First-principles data

wurtzite boron phosphide, +2.25% biaxial strain in the (11-20) plane by GFN1-xTB (tight binding) → lowest optical phonon at the zone centre (negative if imaginary) 195.8 cm⁻¹
GaSi5 (gallium silicide) in P-6m2 by LDA → density of states within about 0.2 eV of the Fermi level 0.430 states/eV per atom
BaSr2CaPd intermetallic in P4/mmm by MACE-MPA-0 (machine-learned potential) → bulk modulus 19 GPa
BNbO4 in F-43m by HSE06 (remark: without LO-TO splitting) → highest zone-center phonon 1160 cm-1
CrVO4-type indium phosphate by PBEsol → bulk modulus 94 GPa [experiment: bulk modulus = 97 GPa (powder, synchrotron XRD in a diamond anvil cell)]
BeCdSe2 (beryllium cadmium selenide) in Pna21 by HSE06 → calculated band gap 2.8 eV
HgAg2GeSSe3 in Cm by PET-OMAD-S (machine-learned potential) → shear modulus (Hill average) 14.34 GPa, Young's modulus (Hill average) 39.46 GPa, Poisson's ratio (Hill average) 0.376, longitudinal speed of sound in a polycrystal 3.377 km/s, transverse speed of sound in a polycrystal 1.507 km/s, elastic Debye temperature 173.3 K
InGaSSe2 in R3m by OFR2 → electron effective mass 0.14 m_e
In3BN2P2 in Pm by r²SCAN → density 5.485 g/cm³, mean distance to the nearest neighbour 1.988 Å, lattice constant a 5.886 Å, lattice constant b 3.556 Å, lattice constant c 6.440 Å, β of the conventional cell 90.27 °
Hf2SnN (hafnium tin nitride) in R-3m by HSE06 → lowest optical phonon at the zone centre (negative if imaginary) 78.11 cm⁻¹
AuZn2AlTe4 (gold zinc aluminum telluride) in I-42m, on the lattice of AgZn2AlTe4 by HISS → calculated band gap 2.0 eV
Mg2HgZn2Te5 (magnesium mercury zinc telluride) in R3m, +6.75% shear strain between [0001] and [11-20] by WC → calculated smallest direct gap 0.490 eV
Ag2In in Cmcm, +0.75% biaxial strain in the (001) plane by r²SCAN → lattice constant a 9.077 Å, lattice constant b 5.278 Å, lattice constant c 4.779 Å, density 9.589 g/cm³, mean distance to the nearest neighbour 2.921 Å, shortest distance from In to its first shell of neighbours 2.948 Å
YAgSi (yttrium silver silicide) in P63mc, on the lattice of YAgGe by HSE06 → calculated band gap 0.0 eV
Pb2Au2LiNaTe4 in P2, -3% uniaxial strain along [100], other dimensions held by DD-r²SCANH → calculated smallest direct gap 2.074 eV
MoGaN2 (molybdenum gallium nitride) in P3m1 by PBEsol → bulk modulus 220 GPa
MoRuNiAl intermetallic in F-43m by PBEsol → density of states within about 0.2 eV of the Fermi level 1.144 states/eV per atom, mean Fermi velocity 2.114 10⁵ m/s, spin polarisation near the Fermi level -34.93 %, largest spin moment on one atom 0.495 μB
LuCuGe (lutetium copper germanide) in P63mc by BEEF-vdW → density of states within about 0.2 eV of the Fermi level 0.155 states/eV per atom
In2SnBi2 intermetallic in C2/m, +1% biaxial strain in the (100) plane by MS-B86bl → mean in-plane stress, positive in tension 0.522 GPa
TiIr in Cmcm by PET-OMat-S (machine-learned potential) (remark: without LO-TO splitting) → highest zone-center phonon 291 cm-1
Ba7CaCd2 intermetallic in P1 by r²SCAN → volume 51 Å³/atom
D03 triiron silicide, -1.6% uniaxial strain along [001] by LDA → calculated band gap 0.0 eV [experiment: unstrained Fe3Si (Fm-3m): band gap = 0 eV (metallic, no gap)]
Li2BaS2 (lithium barium sulfide) in I4/mmm by r²SCAN → calculated smallest direct gap 2.381 eV
Ti3NbB4 (titanium niobium boride) in Cm by HSE06 → formation energy -0.9 eV/atom
PdRb2AsP in P21/m by MACE-MPA-0 (machine-learned potential) → volume 31 Å³/atom
MgZn2Te3 in P-3m1 by HSE06 → calculated band gap 0.0 eV
YMnRuGe2 (yttrium manganese ruthenium germanide) in F222 by HSE12 → magnetic moment 0.7 μB/atom
Ti2PdTe3Se3 in R3 by rVV10 → lowest optical phonon at the zone centre (negative if imaginary) 32.71 cm⁻¹
SnHfO3 (tin hafnium oxide) in P21/m, on the lattice of PbHfO3 by Hartree-Fock → calculated smallest direct gap 8.330 eV
WNi2Al3 intermetallic in P4/mmm by r²SCAN+rVV10 → density of states within about 0.2 eV of the Fermi level 0.328 states/eV per atom
alpha-B in R-3m, at 7.5 GPa by r²SCAN → volume 7 Å³/atom [experiment: B (R-3m) at ambient pressure: volume = 7.32 Å³/atom (diffraction)]
V6N (vanadium nitride) in P-31m by PET-MAD-S 1.6 (machine-learned potential) → lowest optical phonon at the zone centre (negative if imaginary) -88.95 cm⁻¹